compound	space group	case	theory	volume [Å³ per atom]	measured
Pb4Se2SnTe3	Imm2	+4.5% biaxial strain parallel to (010)	HSE06	35	-
CaO2Sr	R-3m	+1% biaxial strain parallel to (0001)	HSE06	16	-
Al3Rh5	Cmmm	-1% biaxial strain parallel to (010)	r2SCAN	13	-
FeMn3	P6_3/mmc	-	HSE06	10	-
Sr2Au6Pb	Fm-3m	-	PET-MAD-S 1.6 (machine-learned potential)	25	-
molybdenum trisulfide	Pnma	-	rev-vdW-DF2	24	-
FeB	Cmcm	spins parallel	PBEsol	8	FeB (Pnma): volume = 8.23 Å³/atom (300 K, diffraction)
BiC2ZnZr4	P-6m2	+1% biaxial strain parallel to (10-10)	MACE-MPA-0 (machine-learned potential)	18	-
Al2Fe4Pt	R-3m	pressure: 2 GPa	CHGNet 0.3.0 (machine-learned potential)	12	-
Mn4Al3	I4/mmm	-	r2SCAN	12	-
Ag2GeHgS2Te2	Aem2	-	r2SCAN	28	-
AgMnSe2	R3m	-	PBEsol	20	-
Ga2SeTe	P3m1	-	SevenNet-0+D3(BJ) (machine-learned potential)	27	-
Al12Cr	Im-3	-	r2SCAN	16	-
SSe7TiZr3	P3m1	-	HSE06+D3	25	-
BaSi2	P4332	-	HSE06	25	BaSi2 (P-3m1): volume = 25.20 Å³/atom (diffraction)